crystal & space group & case & theory & remark & result & experiment \\
\hline
Ta$_2$Pt$_3$S$_2$Se$_8$ & C2/m & isolated sheet, number of layers: 1 & N12 & - & average DOS within approximately ±0.2 eV of the Fermi level 0.248 states/eV per atom & - \\
Ta2VPd9 & P4/mmm & neutral N interstitial, 24-atom cell, from the pure elements & PET-OMat-S (machine-learned potential) & not the ground state & formation energy E$_f$ 0.4 eV & - \\
(010)-oriented Ta$_2$VO$_6$ surface & C2/m & 3.7 Å thick & DFT-PBEsol & - & CBM depth below vacuum 3.8 eV & - \\
HfGeO$_4$ & I4$_1$/amd & - & DFT-HSE06 & - & atomic volume 12 Å³ per atom & HfGeO4 (I41/a): volume 10.34 Å³/atom (diffraction) \\
ScInSe2 & R3m & (11-20) surface, 7.6 Å film & DFT-r2SCAN & - & valence band maximum below the vacuum level 4.8 eV & - \\
(11-20)-oriented Mg$_4$RhPd$_2$Au surface & R-3m & 6.7 Å thick & DFT-r2SCAN & - & work function φ 4.1 eV & - \\
Ag3TeSe3F & R3m & - & DFT (LDA) & doubtful: it includes the strain energy of another functional's geometry & ΔE$_f$ -0.2 eV atom⁻¹ & - \\
ordered Zr$_{0.75}$Ti$_{0.25}$MoGe & Pm & - & PET-OMat-S (machine-learned potential) & - & ΔE$_f$ -0.6 eV atom⁻¹ & - \\
Zn3In & Cmcm & - & DFT-HSE06 & - & average DOS within approximately ±0.2 eV of the Fermi level 0.231 states/eV per atom & - \\
V$_6$MoMn & P4/mmm & - & DFT-PBEsol & - & average DOS within approximately ±0.4 eV of the Fermi level 1.188 states/eV per atom & - \\
Co2ErSi2 & No. 139 & Al_Si center, 25% Al & DFT-PBEsol & - & length of lattice vector a 3.869 angstrom; cell parameter along the c axis 9.702 angstrom; average distance from the impurity site to the 5 nearest atoms 2.366 angstrom; ΔV/V (per-atom volumes) 3.081 % & - \\
AuCuSi & F-43m & (110) surface, 4.0 Å film & r²SCAN+rVV10+SOC & - & E$_{surf}$ 1.2 J m-2 & - \\
La$_2$Sc & - & film, in (110) orientation,, thickness ≈ 10 Å & PBEsol+SOC & - & average DOS within approximately ±0.2 eV of the Fermi level 1.787 states/eV per atom & - \\
LaSb & - & (110) film, about 15 Å thick, with Y for the outermost La & PBEsol+SOC & - & work function φ 3.9 eV & - \\
Ca2MgS3 & Immm & - & optB88-vdW & - & atomic volume 21 Å³ per atom & - \\
Ta2V3Mo & R-3m & neutral Ta-on-V antisite, 24-atom cell, from the pure elements & r²SCAN+D3(BJ) & - & formation energy E$_f$ 0.6 eV & - \\
YSc$_2$AlN$_4$ & C2/m & neutral point defect $\mathrm{V_{Sc}}$, 32-atom supercell, referenced to the pure elements & LAK & doubtful: it includes the strain energy of another functional's geometry & formation energy E$_f$ 8.8 eV & - \\
CaMgHg2As2 & P1 & - & DFT-PBEsol & - & mass per unit volume 7.152 g/cm^3; avg. NN distance r$_{NN}$ 2.732 angstrom; Ca–neighbour distance averaged over the 9 closest atoms 3.130 angstrom; Mg–neighbour distance averaged over the 9 closest atoms 3.127 angstrom & - \\
(10-10)-oriented TiTaAl surface & P6$_3$/mmc & 11.8 Å thick & DFT (LDA) & - & theoretical VBM–CBM gap 0.0 eV & - \\
(010)-oriented Li$_2$ZrO$_3$ surface & Cmmm & 19.0 Å thick & HSE12s & - & theoretical VBM–CBM gap 5.5 eV & bulk Li2ZrO3 (C2/c): smallest direct gap 5.5 eV (powder, UV-vis diffuse reflectance) \\
MoFeCo$_3$ & P1 & - & r²SCAN+rVV10 & doubtful: it includes the strain energy of another functional's geometry & enthalpy of mixing ΔH$_{mix}$ from the I4/m end members MoFe$_4$ and MoCo$_4$ 33.56 meV per atom & - \\
W$_2$Rh$_3$Zn & P4/mmm & - & DFT-r2SCAN & - & length of lattice vector a 2.784 angstrom; cell parameter along the c axis 11.00 angstrom; mass per unit volume 14.45 g/cm^3; avg. NN distance r$_{NN}$ 2.670 angstrom; min. internuclear distance 2.633 angstrom & - \\
VB & Pnma & neutral point defect $\mathrm{N_{i}}$, 32-atom host supercell, V-rich regime & DFT-HSE06 & doubtful: it includes the strain energy of another functional's geometry & formation energy E$_f$ 2.4 eV & - \\
(11-20)-oriented Ta$_3$Ru$_4$Al surface & R-3m & 4.4 Å thick & r²SCAN+rVV10 & - & average DOS within approximately ±0.2 eV of the Fermi level 0.635 states/eV per atom & - \\
(100)-oriented USbSe surface & P4/nmm & 6.1 Å thick & MACE-MPA-0 (machine-learned potential) & - & E$_{surf}$ 0.8 J m-2 & - \\
Sr3In4Ge2 & C2/m & - & r²SCAN+SOC & doubtful: it includes the strain energy of another functional's geometry & ΔE$_f$ -0.6 eV atom⁻¹ & - \\
(001)-oriented Rb$_2$Te$_5$ surface & C2/m & 10.2 Å thick & HSE12 & - & CBM depth below vacuum 2.4 eV & - \\
ZrP2O6F2 & - & H substituting for F in a sheet, 1 in 6 & r²SCAN+SOC & doubtful & valence band maximum below the vacuum level 7.8 eV & - \\
wurtzite-stannite MgCu$_2$SiSe$_4$ & - & point defect $\mathrm{Ni_{Cu}}$, 1/8 substitution & r²SCAN+rVV10 & doubtful: it includes the strain energy of another functional's geometry & ΔE$_{sub}$ 0.6 eV & - \\
Ca$_4$Sn$_2$S$_3$O$_5$ & Pm & - & GAM & doubtful: it includes the strain energy of another functional's geometry & enthalpy of mixing ΔH$_{mix}$ from the Pbam end members Ca$_2$SnO$_4$ and Ca$_2$SnS$_4$ 99.69 meV per atom & - \\
BaMg2Ag2Ga2 & R-3m & (11-20) surface, 11.3 Å film & HISS & doubtful: it includes the strain energy of another functional's geometry & E$_{surf}$ 0.8 J m-2 & - \\
BaPbO$_2$ & Pmc2$_1$ & - & r²SCAN+D3(BJ) & - & ΔE$_f$ -2.1 eV atom⁻¹ & - \\